Computed values

Sr2NbTiO6 in P4/mmm, No. 123, neutral vacant O site (next to 2 Nb), 30-atom cell, from the pure elements by PBEsol => formation enthalpy 6.3 eV
(001) AuIn4 surface in Ccce, No. 68, 12.8 Å film by MACE-MPA-0 (machine-learned potential) => surface energy per unit area 0.5 J m-2
TiNbSi2 in Immm, No. 71 by PW91 => density of states within about 0.2 eV of the Fermi energy 0.482 states/eV per atom, ⟨vF⟩ 5.294 10⁵ m/s
Hf3Zr2Sn in Pmm2, Sc substituting for Zr (site 3 of 3), 1 in 8 by PBEsol => energy of substitution 0.0 eV
CsY, thin film exposing the (10-10) face, about 8 Å thick by LDA => workfunction 2.5 eV
(100) IrPdSi2 surface in Pmn21, No. 31, 8.7 Å film by RPBE (remark: doubtful: it includes the strain energy of another functional's geometry) => surface energy per unit area 1.7 J m-2
(001) PdNi surface in C2/m, No. 12, 13.0 Å film by LDA => workfunction 5.2 eV
rock-salt LiCl in Fm-3m, No. 225 by PBEsol => unit-cell parameter a 5.061 angstrom, density 2.172 g/cm^3, average nearest-neighbor distance 2.530 angstrom, mean Li–neighbor distance (6 nearest neighbors) 2.530 angstrom; vs experimental value: a = 5.14 Å (300 K), density = 2.068 g/cm³ (single crystal, 295 K)
β-tin Si in I41/amd, No. 141, substitutional In, 1 in 48 by r2SCAN => energy of substitution 0.5 eV
NbMn, (010) film, about 11 Å thick ({110} on the underlying cubic axes), with Fe for the outermost Mn by RPBE => density of states within about 0.2 eV of the Fermi energy 1.015 states/eV per atom, spin polarization near EF 14.65 %, max. atomic spin moment ms 1.966 μ_B
Al3P2As in Cm, No. 8 by GFN1-xTB (tight binding) => isotropic shear modulus μ (Hill approximation) 34.96 GPa, Hill-averaged Young's modulus 89.79 GPa, frequency of the highest optical mode at Γ in the computed cell 401.2 cm⁻¹
rutile GeO2 in P42/mnm, No. 136, P substitutional on O, 1 in 16 by r2SCAN => cell spin magnetic moment 1 μ_B, max. atomic spin moment ms 0.436 μ_B
(11-20) CaPbS2 surface in R-3m, No. 166, 4.1 Å film by PBE => theoretical Eg^dir 2.683 eV
(110) diamond-cubic Ge surface, 10.2 Å film, hydrogen-capped by PBE => surface energy γ relative to the bulk crystal and gas-phase H2 0.332 J m-2
Ti4Fe8Sn3C in Pm-3m, No. 221 by LDA => atomic volume 12 Å^3/atom
AlIn2Ga3Sb6 in P31m, No. 157 by PBEsol => atomic volume 31 Å^3/atom
zinc-blende HgSe in F-43m, (110) surface, 4.3 Å film by HSE06 => theoretical bandgap energy 1.9 eV; vs experimental value: bulk HgSe (F-43m): band gap = 0.0 eV (zero-gap material)
M'-type YTaO4 by PBE => mean Ta–neighbor distance (4 nearest neighbors) 1.935 angstrom
W2MoReSe4S4, sheet by r2SCAN (remark: doubtful: it includes the strain energy of another functional's geometry) => ΔE_mix vs. isostructural 2D W2MoReS8 and 2D W2MoReSe8 -7.335 meV atom⁻¹
CdTe in P3m1, No. 156, neutral vacant Te site, 36-atom cell by PBEsol => theoretical largest eigenvalue gap in the neighborhood of the Fermi level 1.183 eV, theoretical ε(lowest unoccupied) − ε(highest occupied) 1.183 eV; vs experimental value: undoped CdTe (F-43m): band gap = 1.45 eV (bulk)
TiGeO4 in Cmmm, No. 65 by rigid-ion Morse (force field) => atomic volume 10 Å^3/atom
TiSnS4 in P2/m, No. 10, nanosheet, 1 layer by LDA => density of states within about 0.2 eV of the Fermi energy 0.157 states/eV per atom
β-Ga2O3 in C2/m, (110) surface, 9.0 Å film by PBE+D3(BJ) => electron affinity 5.0 eV; vs experimental value: Ga2O3 (C2/m): electron affinity = 4 eV (approximate)
cubic InP in F-43m, No. 216 by PBE => electron band mass 0.04 m₀; vs experimental value: electron mass = 0.079 m_e (band edge)
(100) Cu2Sb-type MnAlGe surface, 5.8 Å film by LDA => magnetization M 0.7 μ_B/atom
chalcopyrite CuInSe2 by MACE-MPA-0 (machine-learned potential) => atomic volume 25 Å^3/atom; vs experimental value: volume = 24.26 Å³/atom (diffraction)
zinc-blende AlAs in F-43m, neutral Al vacancy, 32-atom cell by LDA (remark: doubtful: the moment doesn't fit the electron count, so bands are partly filled on this k-mesh) => cell spin magnetic moment 1.661 μ_B, max. atomic spin moment ms 0.114 μ_B
Ti2CSn MAX phase, vanadium substitutional on Ti, under +1.6% of biaxial strain in the (0001) plane (on the ordered crystal's own axes), 1 in 16 by r2SCAN (remark: doubtful) => energy of substitution 1.0 eV
SnPtSe4 in P2/m, No. 10, nanosheet, 2 layers by LDA => energy of cleavage 0.3 J m-2
alpha-KHF2, Ca substitutional on K, 1 in 8 by LDA => energy of substitution 1.0 eV
InGaAl2N4 in Pm, Mg substituting for Al (site 2 of 2), 1 in 8 by PBE => energy of substitution 2.5 eV
GaAl5N6, thin film exposing the (10-10) face, about 9 Å thick ({11-20} on the underlying hexagonal axes), with Sc for the outermost Al by PBEsol => electron affinity 1.7 eV